{"formula": "tetradymite-type Sb2SeTe2", "sg": "R-3m, No. 166", "case": "biaxially strained by +2.25% in the (0001) plane, cell otherwise fixed", "xc": "PBE+D3(BJ)", "lowest zone-center optical phonon frequency (negative if imaginary) [cm⁻¹]": 45.81}
{"formula": "Mg3Hg2ZnSe6", "sg": "P3m1, No. 156", "xc": "GGA-PBE", "calculated lowest direct band-gap energy E_dir [eV]": 0.448}
{"formula": "Ir2NiAgAl4", "sg": "Cmmm, No. 65", "xc": "r²SCAN", "average DOS within approximately ±0.2 eV of the Fermi level [states/eV per atom]": 0.294}
{"formula": "Ta6NiZn", "sg": "Pm-3, No. 200", "xc": "LAK", "average DOS within approximately ±0.2 eV of the Fermi level [states/eV per atom]": 1.281}
{"formula": "Ni2Pd2Si3Ge", "sg": "Pm, No. 6", "xc": "PET-OMat-S (machine-learned potential)", "lowest zone-center optical phonon frequency (negative if imaginary) [cm⁻¹]": 97.66}
{"formula": "GeZrTiO6", "sg": "P3m1", "xc": "GGA-PBE", "electron effective mass m* [m_0]": 1.56}
{"formula": "GaAlNAs", "sg": "R3m, No. 160", "xc": "GGA-PBE", "theoretical density [g/cm³]": 4.747, "⟨dNN⟩ [angstrom]": 2.102, "lattice parameter a [angstrom]": 3.030, "lattice parameter c [angstrom]": 24.49}
{"formula": "Eu3Co5Ni3Zn4", "sg": "P63mc, No. 186", "xc": "PBE+U", "formation energy per atom [eV atom⁻¹]": -0.04}
{"formula": "Ni4MnFe3", "sg": "I4/mmm, No. 139", "xc": "GGA-PBE", "largest single-site spin moment (m_max) [μ_B]": 3.011}
{"formula": "GaB3As3Sb", "sg": "Pmm2, No. 25", "xc": "MACE-MPA-0 (machine-learned potential)", "Hill shear modulus [GPa]": 47.01, "Young's modulus E in the Hill approximation [GPa]": 121.9, "Hill-averaged Poisson ratio": 0.297, "Vickers hardness (empirical model) [GPa]": 7.099, "longitudinal sound velocity vl (polycrystalline) [km/s]": 5.472, "isotropic aggregate VS [km/s]": 2.942}
{"formula": "8H-silicon carbide", "case": "under biaxial strain of +3% in the (10-10) plane", "xc": "GGA-PBEsol", "cell volume per atom [Å³/atom]": 10.9, "experiment": "unstrained SiC (8-layer polytype, P63mc): volume 10.34 Å³/atom (diffraction)"}
{"formula": "GaAlAsSb", "sg": "P3m1, No. 156", "xc": "PBE+D3(BJ)", "remark": "doubtful: the gap is so narrow that the bands may be inverted", "mh* (harmonic average over directions) [m_0]": 0.132}
{"formula": "Hf3Nb2O10", "sg": "I4/mmm, No. 139", "case": "under biaxial strain of -1.2% in the (001) plane", "xc": "r²SCAN", "lattice parameter a [angstrom]": 3.510, "lattice parameter c [angstrom]": 25.07, "theoretical density [g/cm³]": 9.476, "⟨dNN⟩ [angstrom]": 2.153, "shortest bond length from O to its first coordination sphere [angstrom]": 2.147, "maximum first-shell bond length around oxygen [angstrom]": 2.528}
{"formula": "Sr2HfSnO6", "sg": "P4/mmm, No. 123", "xc": "GGA-PBEsol", "electron effective mass m* [m_0]": 0.32}
{"formula": "HfZr2VN4", "sg": "Pmm2, No. 25", "xc": "GGA-PBEsol", "total magnetic moment per atom [Bohr magnetons per atom]": 0.13}
{"formula": "roquesite (copper indium sulfide)", "xc": "GGA-PBEsol", "calculated bandgap energy [eV]": 0.00, "experiment": "band gap 1.55 eV (chalcopyrite, direct)"}